First-principles data

tetragonal Ta$_2$RuCu intermetallic (space group P4mm); r²SCAN; density ρ: 14.26 g/cc; ⟨d$_{NN}$⟩: 2.651 Å; unit-cell edge length a: 3.208 Å; cell parameter along the c axis: 5.955 Å; avg. NN distance at the Ta site (14 neighbors): 2.928 Å
orthorhombic Al$_3$P$_2$N (space group Imm2); GGA-PBEsol; density ρ: 2.639 g/cc; ⟨d$_{NN}$⟩: 2.066 Å; unit-cell edge length a: 3.593 Å; unit-cell parameter b: 10.93 Å; cell parameter along the c axis: 5.029 Å; avg. NN distance at the N site (4 neighbors): 1.969 Å
tetragonal CuAl$_5$ intermetallic (space group P4/mmm); r²SCAN; density ρ: 3.663 g/cc; ⟨d$_{NN}$⟩: 2.693 Å; unit-cell edge length a: 2.796 Å; cell parameter along the c axis: 11.51 Å; avg. NN distance at the Cu site (12 neighbors): 2.659 Å
Na3As (space group P63/mmc); GGA-PBEsol; density ρ: 2.423 g/cc; ⟨d$_{NN}$⟩: 2.935 Å; unit-cell edge length a: 5.038 Å; cell parameter along the c axis: 8.973 Å; mean radius of the first coordination shell around the sodium site: 3.204 Å; vs observed: density 2.328 g/cm³ (hexagonal), a = 5.098, c = 9 Å (AsNa3 type (hP8))
tetragonal TiMo$_2$ intermetallic (space group I4/mmm); GGA-PBEsol; density ρ: 8.659 g/cc; ⟨d$_{NN}$⟩: 2.678 Å; unit-cell edge length a: 3.112 Å; cell parameter along the c axis: 9.494 Å; avg. NN distance at the Mo site (8 neighbors): 2.695 Å
cubic BAs (space group F-43m), -1.5% uniaxial strain along [110]; GGA-PBEsol; density ρ: 5.279 g/cc; ⟨d$_{NN}$⟩: 2.055 Å; minimum first-shell coordination distance d$_{min}$ of B: 2.055 Å; distance from B to its farthest first-shell neighbor: 2.068 Å; average Poisson strain: 0.209 %; vs observed: unstrained BAs (F-43m): density 5.22 g/cm³
zinc-blende CdTe (space group F-43m), +3% biaxial strain in the (001) plane; GGA-PBEsol; density ρ: 5.789 g/cc; ⟨d$_{NN}$⟩: 2.820 Å; minimum first-shell coordination distance d$_{min}$ of Cd: 2.820 Å; distance from Cd to its farthest first-shell neighbor: 2.820 Å; strain component in the direction normal to (001): -4.155 %; vs observed: unstrained CdTe (sphalerite, F-43m): density 5867 kg/m³
cubic ordered Hf$_{0.25}$Ti$_{0.75}$C (space group Pm$\bar{3}$m); GGA-PBEsol; density ρ: 7.278 g/cc; ⟨d$_{NN}$⟩: 2.194 Å; unit-cell edge length a: 4.387 Å; mean Ti–neighbor distance (6 nearest neighbors): 2.194 Å; mean Hf–neighbor distance (6 nearest neighbors): 2.194 Å
hcp lutetium; GGA-PBEsol; density ρ: 10.58 g/cc; ⟨d$_{NN}$⟩: 3.332 Å; unit-cell edge length a: 3.443 Å; cell parameter along the c axis: 5.348 Å; avg. NN distance at the Lu site (12 neighbors): 3.388 Å; vs observed: density 9.84 g/cm³ (hexagonal, 298 K), a = 3.503, c = 5.551 Å (α, hcp)
tetragonal SnCs$_2$Br$_2$Cl$_4$ (space group I4/mmm); r²SCAN; density ρ: 3.781 g/cc; ⟨d$_{NN}$⟩: 2.782 Å; unit-cell edge length a: 7.604 Å; cell parameter along the c axis: 10.42 Å; nearest-neighbor distance averaged over Cl atoms: 2.463 Å; nearest-neighbor distance averaged over Br atoms: 2.610 Å
trigonal CdP$_2$O$_6$ (cadmium metaphosphate) (space group P$\bar{3}$1m); GGA-PBEsol; density ρ: 5.109 g/cc; ⟨d$_{NN}$⟩: 1.774 Å; unit-cell edge length a: 4.543 Å; cell parameter along the c axis: 4.915 Å; avg. NN distance at the P site (6 neighbors): 1.709 Å; vs observed: CdP2O6 (orthorhombic, P212121): density 3.88 g/cm³ (X-ray diffraction)
CsAu (space group Pm-3m), +0.5% biaxial strain in the (001) plane; GGA-PBEsol; density ρ: 7.641 g/cc; ⟨d$_{NN}$⟩: 3.598 Å; minimum first-shell coordination distance d$_{min}$ of Cs: 3.598 Å; distance from Cs to its farthest first-shell neighbor: 3.598 Å; strain component in the direction normal to (001): -0.532 %; vs observed: unstrained CsAu (CsCl type, Pm-3m): density 7.065 g/cm³
delafossite CuYO$_2$ (space group R$\bar{3}$m); GGA-PBEsol; density ρ: 5.081 g/cc; ⟨d$_{NN}$⟩: 1.922 Å; unit-cell edge length a: 3.512 Å; cell parameter along the c axis: 16.93 Å; avg. NN distance at the Y site (6 neighbors): 2.268 Å; vs observed: a = 3.53, c = 17.13 Å (3-layer polytype, powder)
hexagonal niobium molybdenum nitride (NbMoN$_2$) (space group P6$_3$/mmc); r²SCAN; density ρ: 8.640 g/cc; ⟨d$_{NN}$⟩: 2.200 Å; unit-cell edge length a: 2.901 Å; cell parameter along the c axis: 11.44 Å; avg. NN distance at the Nb site (6 neighbors): 2.197 Å
AlAs (aluminum arsenide); GGA-PBEsol; density ρ: 3.684 g/cc; unit-cell edge length a: 5.685 Å; avg. NN distance at the Al site (4 neighbors): 2.462 Å; vs observed: density 3.79 g/cm³ (298 K), a = 5.661 Å (zincblende, 298 K)
rhombohedral Ba$_2$N (dibarium nitride) (space group R$\bar{3}$m); GGA-PBEsol; density ρ: 4.812 g/cc; ⟨d$_{NN}$⟩: 2.704 Å; unit-cell edge length a: 3.921 Å; cell parameter along the c axis: 22.45 Å; avg. NN distance at the Ba site (3 neighbors): 2.704 Å; vs observed: a = 4.029, c = 22.425 Å (293 K)
rhombohedral ordered Mg$_{0.5}$Cd$_{0.5}$Se (space group R3m); GGA-PBEsol; density ρ: 4.502 g/cc; ⟨d$_{NN}$⟩: 2.588 Å; unit-cell edge length a: 4.259 Å; cell parameter along the c axis: 20.76 Å; avg. NN distance at the Cd site (4 neighbors): 2.631 Å
chalcopyrite silver gallium telluride; GGA-PBEsol; density ρ: 6.025 g/cc; ⟨d$_{NN}$⟩: 2.663 Å; unit-cell edge length a: 6.270 Å; cell parameter along the c axis: 12.14 Å; avg. NN distance at the Te site (4 neighbors): 2.687 Å; vs observed: density 6.05 g/cm³ (chalcopyrite, X-ray), a = 6.301, c = 11.96 Å (chalcopyrite, 298 K)
InScN2 (space group P-4m2); GGA-PBEsol; density ρ: 5.283 g/cc; ⟨d$_{NN}$⟩: 2.107 Å; unit-cell edge length a: 3.493 Å; cell parameter along the c axis: 4.836 Å; avg. NN distance at the Sc site (4 neighbors): 2.088 Å
TiMoSi (space group I41md); GGA-PBEsol; density ρ: 6.026 g/cc; ⟨d$_{NN}$⟩: 2.432 Å; unit-cell edge length a: 4.914 Å; cell parameter along the c axis: 7.847 Å; avg. NN distance at the Si site (6 neighbors): 2.488 Å
cubic AgCuAl$_2$ intermetallic (space group Fm$\bar{3}$m); GGA-PBEsol; density ρ: 6.406 g/cc; ⟨d$_{NN}$⟩: 2.667 Å; unit-cell edge length a: 6.159 Å; avg. NN distance at the Ag site (8 neighbors): 2.667 Å
L12 AuPd$_3$; GGA-PBEsol; density ρ: 14.17 g/cc; ⟨d$_{NN}$⟩: 2.776 Å; unit-cell edge length a: 3.926 Å; mean Pd–neighbor distance (12 nearest neighbors): 2.776 Å; mean Au–neighbor distance (12 nearest neighbors): 2.776 Å
hexagonal molybdenum phosphide; GGA-PBEsol; density ρ: 7.458 g/cc; ⟨d$_{NN}$⟩: 2.438 Å; unit-cell edge length a: 3.208 Å; cell parameter along the c axis: 3.171 Å; avg. NN distance at the P site (6 neighbors): 2.438 Å; vs observed: density 7.2 g/cm³ (X-ray), a = 3.23, c = 3.207 Å (WC type, hexagonal)
cubic NbW intermetallic (space group Pm$\bar{3}$m), 1:1 superlattice; GGA-PBEsol; density ρ: 13.96 g/cc; ⟨d$_{NN}$⟩: 2.776 Å; unit-cell edge length a: 3.205 Å; mean Nb–neighbor distance (8 nearest neighbors): 2.776 Å; mean W–neighbor distance (8 nearest neighbors): 2.776 Å